Simulation summary

Q: What does SevenNet-l3i5 (machine-learned potential) give for La₂O₂Se [P-3m1]?
A: The V/N is 21 Å^3/atom.
In experiments on it, the volume is 20.44 Å³/atom (diffraction).

Task: estimate the PBE result for CuAu-ordered Ga₂PAs (biaxially strained by -2% in the (001) plane).
Answer: V/N 22 Å^3/atom

Task: estimate the MACE-MPA-0 (machine-learned potential) result for MnFe₃Ni₃Co [Pmm2] (at 6 gigapascals).
Answer: V/N 11 Å^3/atom

Task: estimate the PBE+D3(BJ) result for W2Nb2Se7Te [Pm] (-3% biaxial strain in the (001) plane).
Answer: V/N 20 Å^3/atom

Q: What does PET-OMAD-S (machine-learned potential) give for HfV₂N₃ [P-3m1]?
A: The V/N is 10 Å^3/atom.

Q: What does PBEsol give for CaCu5-type YCo₅ (biaxially strained by -0.5% in the (0001) plane)?
A: The V/N is 13 Å^3/atom.
In the lab, unstrained YCo5 (P6/mmm) shows a volume of 13.88 Å³/atom (diffraction).

Q: What does PBE give for Ga₃AlP₃As [Cm]?
A: The V/N is 22 Å^3/atom.

Q: What does PBE give for In₄Ga₂PAs₅ [C2] (biaxially strained by +0.75% in the (001) plane)?
A: The V/N is 28 Å^3/atom.

Task: estimate the SevenNet-l3i5 (machine-learned potential) result for ZrW3Si8 [Cm] (remark: doubtful: it relaxed to a cell whose proportions differ from the given one's by over 8%).
Answer: V/N 15 Å^3/atom

Q: What does PBEsol give for EuH₂ [Fm-3m]?
A: The V/N is 14 Å^3/atom.
Experiment gives EuH2 (Pnma) a volume of 14.20 Å³/atom (diffraction).

Task: estimate the r2SCAN result for Fe₆Co₅Ni [Cmmm] (biaxially strained by -1% in the (001) plane).
Answer: V/N 11 Å^3/atom

Q: What does SevenNet-0 (machine-learned potential) give for hexagonal WO3 [P6/mmm]?
A: The V/N is 16 Å^3/atom.
When it is measured, the volume is 14.99 Å³/atom (diffraction).

Q: What does r2SCAN give for B₂NSb [P-4m2]?
A: The V/N is 12 Å^3/atom.

Task: estimate the GFN1-xTB (tight binding) result for SnSi5C2Ge4 [Cm] (+1.6% uniaxial strain along [100]).
Answer: V/N 19 Å^3/atom

Q: What does PBEsol give for HfNiGeSi [Pmn2₁] (biaxially strained by -1.2% in the (010) plane)?
A: The V/N is 14 Å^3/atom.

Q: What does MACE-MPA-0 (machine-learned potential) give for HfAu₂ [I4/mmm]?
A: The V/N is 19 Å^3/atom.